1. Ba₂CuZnSn₂ (P-6m2, #187): LDA+SOC (remark: doubtful: it includes the strain energy of another functional's geometry) E_form -0.45 eV/atom
2. TiWSi₄ (F222, #22): DFT-HSE06 DOS within ~0.2 eV of EF 0.187 states/eV per atom
3. MgHgZn2Se4 (P-4m2): PET-OMAD-S+D3(BJ) (machine-learned potential) elastic constant C44 26.00 GPa, isotropic Poisson ratio (VRH) 0.357, longitudinal acoustic velocity (polycrystalline average) 3.812 km s⁻¹, transverse wave speed cT in a polycrystalline solid 1.796 km s⁻¹, Debye characteristic temperature from elastic data 208.6 K
4. NbMo (Cmmm): DFT-r2SCAN cell volume per atom 16.7 Å^3/atom
5. MgBe2Se3 (Cc): DFT-HSE06 calculated band gap 3.58 eV
6. Sn3O4 (P21/c), -1% uniaxial strain along [001]: r²SCAN+rVV10 (remark: without LO-TO splitting) highest phonon wavenumber at q = 0 (without LO–TO splitting) 726 cm^-1 [experiment: Sn3O4 (monoclinic, P21/c): highest zone-centre phonon 700 cm⁻¹ (film, 295 K, Raman)]
7. Li₂AgAuS₂ (C2/m, #12): DFT-r2SCAN highest Gamma-point phonon wavenumber of the calculated cell 412.0 cm^-1, mixing energy relative to LiAgS and LiAuS in the Cmme structure -13.62 meV per atom
8. Y₂Pt₂Cu (Immm, #71): DFT-r2SCAN ρ(300 K) 26.7 μΩ·cm